Calculated properties

monoclinic Be1 Br4 In2 in P2$_1$/m
functional: r2SCAN+rVV10
V/N: 29.6 Å^3/atom

C2O3F6 in P-1
functional: r2SCAN+rVV10
V/N: 11.6 Å^3/atom
experiment: volume 12.73 Å³/atom (diffraction)

Ca2PtGe2 in P4/mbm
functional: r2SCAN
V/N: 20.8 Å^3/atom

Rb2Nb3O5Cl7 in C2/c
functional: r2SCAN
V/N: 23.1 Å^3/atom

lithiophorite (LiMn$_3$Al$_2$O$_6$(OH)$_6$)
functional: r2SCAN+U+rVV10
V/N: 8.6 Å^3/atom

tetragonal Al2 Fe1 Ir1 in I4/mmm
functional: r2SCAN
V/N: 12.8 Å^3/atom

ScAg3Au12 in P4/mmm
functional: r2SCAN
V/N: 17.6 Å^3/atom

Fr2Na2IrO4 in C2/m
functional: r2SCAN
V/N: 19.0 Å^3/atom

hexagonal B3 Mn7 in P6$_3$mc
functional: r2SCAN
V/N: 10.5 Å^3/atom

tetragonal Ce1 F8 Na2 Sr1 in I$\bar{4}$m2
functional: r2SCAN
V/N: 14.3 Å^3/atom

orthorhombic Si6 Ta5 Ti5 in Amm2
functional: r2SCAN
V/N: 15.3 Å^3/atom

orthorhombic Fe1 Ga1 Mn1 in Pnma
functional: r2SCAN
V/N: 13.2 Å^3/atom